Crystal & Symmetry & System & measured & Method & Remark & Result \\
\hline
C$_{4}$H$_{6}$I$_{2}$N$_{2}$Zn & No. 63 & at 4 GPa & C4H6I2N2Zn (Cmcm) at ambient pressure: volume = 17.37 Å³/atom (220 K, diffraction) & r2SCAN+D3(BJ) & - & cell volume per atom 13.5 A^3/atom \\
Mg2CdBN3 & P63/mmc & - & - & TM & - & calculated band gap 0.00 eV \\
AgAlS2 & Ama2 & - & - & AM05 & - & enthalpy of formation -0.64 eV/atom \\
ZrCo$_{7}$ & No. 187 & - & - & PBEsol & - & net magnetic moment μ 1.06 μ_B/atom \\
Al$_{4}$SnC$_{2}$Se & No. 187 & - & - & r²SCAN & - & density of electronic states g(E) within roughly 0.2 eV on either side of the Fermi level 0.121 states/eV per atom \\
In$_{3}$Sb$_{2}$As & No. 139 & +1.6% uniaxial strain along [110] & - & AM05 & - & density of electronic states g(E) within roughly 0.2 eV on either side of the Fermi level 0.587 states/eV per atom \\
TaMoCo$_{5}$Ru & No. 123 & - & - & MACE-MPA-0 (machine-learned potential) & - & enthalpy of formation -0.12 eV/atom \\
Sc$_{2}$MnRuCo$_{4}$C$_{2}$ & No. 139 & - & - & SOGGA & - & density of electronic states g(E) within roughly 0.2 eV on either side of the Fermi level 0.617 states/eV per atom; spin polarization P close to the Fermi level -59.05 %; maximum site-projected spin moment 1.391 Bohr magnetons \\
UCo$_{2}$P$_{2}$ & No. 129 & - & - & r²SCAN & - & enthalpy of formation -0.89 eV/atom \\
In$_{2}$TiSe$_{3}$ & No. 11 & - & - & rev-vdW-DF2 & - & Ti-site bond length averaged over the 6 nearest neighbours 2.604 angstrom \\
ordered Ru$_{2}$Si$_{0.5}$Ge$_{0.5}$ & No. 31 & - & - & r²SCAN & - & density of electronic states g(E) within roughly 0.4 eV on either side of the Fermi level 0.784 states/eV per atom; Hill shear modulus 103.9 GPa; E$_{Hill}$ 275.8 GPa; Poisson's ratio from the Hill-averaged bulk and shear moduli 0.327; polycrystalline longitudinal elastic wave velocity v$_{l}$ 6.218 km s⁻¹; transverse wave speed c$_{T}$ in a polycrystalline solid 3.153 km s⁻¹ \\
SrPdAs2O6 & R3m & - & - & rSCAN & - & enthalpy of formation -1.33 eV/atom \\
B20 RuGe & P213 & - & - & r²SCAN & - & strong-absorption onset (α = 10 μm⁻¹) 0.788 eV; 589 nm reflectivity 54.10 %; RI at 589 nm 5.107; extinction coefficient k at 589 nm 2.686; RI at 193 nm 2.593; extinction coefficient k at 193 nm 2.635 \\
Sb$_{4}$MnSe$_{8}$ & No. 166 & - & - & PBEsol & - & cell volume per atom 24.9 A^3/atom \\
tetragonal Sr2CaPBi & P4/mmm & - & - & PBEsol & - & lowest zone-centre optic mode frequency (negative when imaginary) -32.62 cm-1 \\
Mn$_{3}$Pt & No. 115 & -1.6% uniaxial strain along [100] & - & PBEsol+DMFT & - & largest long-lived d-shell local moment in the paramagnetic state 2.923 Bohr magnetons; largest unscreened (instantaneous) d-shell local moment 3.265 Bohr magnetons \\
ordered Ga$_{0.2}$Al$_{0.8}$P$_{0.8}$As$_{0.2}$ & No. 160 & - & - & PBEsol & - & cell volume per atom 20.9 A^3/atom \\
InGa$_{6}$P$_{4}$Sb$_{3}$ & No. 8 & +1.5% uniaxial strain along [010] & - & r2SCANh & - & calculated band gap 0.87 eV \\
PbB$_{2}$Se$_{4}$ & No. 97 & - & - & RPA@r2SCAN & doubtful: it includes the strain energy of another functional's geometry & enthalpy of formation -0.33 eV/atom \\
cyclohexaselenium (selenium) & - & at 1.5 GPa & - & LDA & - & m$_{e}$* 0.34 m_e \\
Ca$_{2}$NiAsO$_{6}$ & No. 87 & - & - & PBE+U & - & unit-cell edge length a 5.311 angstrom; cell length c 7.917 angstrom \\
KBi2NbO6 & R3 & - & - & WC & - & calculated band gap 2.80 eV \\
PbCrF6 & R-3m & - & - & PBEsol & - & net magnetic moment μ 0.25 μ_B/atom \\
Ca$_{4}$Cd$_{2}$As$_{2}$BiSb & No. 8 & on the lattice of Ca4Mg2As2BiSb & - & PBEsol+D3 & - & m$_{e}$* 0.09 m_e \\
K$_{2}$PdF$_{3}$Br & No. 38 & - & - & PBEsol & - & enthalpy of formation -1.95 eV/atom \\
ordered Zr$_{0.5}$Hf$_{0.5}$WC$_{2}$ & No. 12 & on the lattice of ZrW2TaC4 & - & r²SCAN & - & density of electronic states g(E) within roughly 0.2 eV on either side of the Fermi level 0.269 states/eV per atom \\
Fe$_{3}$PtPdNi$_{7}$ & No. 69 & Fmmm order with 100% unlike pairs & - & PBEsol & - & cell volume per atom 11.5 A^3/atom \\
CaPdO3 & P63/mmc & - & - & r2SCAN-L & - & directionally averaged hole effective mass (harmonic mean) 2.165 m_e \\
As$_{2}$S$_{2}$Te & No. 139 & - & - & PBEsol+D3 & - & density of electronic states g(E) within roughly 0.2 eV on either side of the Fermi level 0.318 states/eV per atom \\
TiCo$_{4}$Cu & No. 216 & - & - & rev-vdW-DF2 & - & net magnetic moment μ 0.64 μ_B/atom \\
beta-berlinite (aluminum phosphate) & - & +1% biaxial strain in the (0001) plane & - & HSE06@PBE & - & calculated lowest direct band-gap energy E$_{dir}$ 7.472 eV \\
In$_{3}$Se$_{2}$S$_{2}$ & No. 12 & - & - & MACE-MPA-0 (machine-learned potential) & - & cell volume per atom 26.1 A^3/atom \\